Computed values

hollandite titanium dioxide (I4/m, tetragonal) by DFT (PBEsol) => electron effective mass 1.57 electron masses; vs measured: TiO2 (anatase, I41/amd): electron mass = 1 m_e (single crystal)
C5H5ClIP (P2_1/m, monoclinic) by DFT (LDA) (remark: doubtful) => electron effective mass 2.18 electron masses
Bi2S3 (bismuth sulfide) (P31c, trigonal), (0001) plane strained biaxially by -1.6% by DFT (r2SCAN) => electron effective mass 0.24 electron masses; vs measured: Bi2S3 (Pnma): electron mass = 0.76 m_e (polycrystal, 3.4e+19 carriers per cm³, 295 K)
C20H12F2N4O4 (C2/c), +0.5% biaxial strain in the (100) plane by rVV10 (remark: doubtful) => electron effective mass 7.98 electron masses
Ca5B3O9F (Cm, monoclinic) by MS1 => electron effective mass 0.58 electron masses
Pb3Be3S2Se4 (Cm), +0.75% uniaxial strain along [010] by PBEsol+D3(BJ) => electron effective mass 0.59 electron masses
Na2NiO2 (Immm, orthorhombic), (100) plane strained biaxially by -1.5% by mBJ => electron effective mass 2.09 electron masses
LaInHgS3 (Cmcm, orthorhombic), under uniaxial strain of -0.5% in the [100] direction by DFT (PBEsol) => electron effective mass 0.44 electron masses